formula  symmetry  system  measured  theory  remark  result
hexagonal HfB2  -  uniaxial strain ∥ [0001]: -2.4%  -  PET-OMAD-S (machine-learned potential)  -  ΔE vs. the undeformed cell 5.782 meV atom⁻¹; uniaxial tensile stress (negative in compression) -7.922 GPa
hexagonal La2O3  P-3m1, trigonal  at p = 8 GPa  La2O3 (A-type hexagonal, P-3m1) at ambient pressure: bulk modulus 113 GPa  PET-OMAD-S (machine-learned potential)  doubtful: it relaxed to a cell whose proportions differ from the given one's by over 8%  compression modulus 74 GPa
half-Heusler MgAgSb  -  -  MgAgSb (I-4c2): volume 22.27 Å³/atom (diffraction)  r2SCAN  -  volume per atom 23.0 Å^3/atom
ceria (CeO2)  Fm-3m, cubic  -  highest zone-centre phonon 464 cm⁻¹ (cubic fluorite, ceramic, 300 K, Raman scattering)  PBEsol  without LO-TO splitting  highest-frequency Γ mode without LO–TO splitting 435 1/cm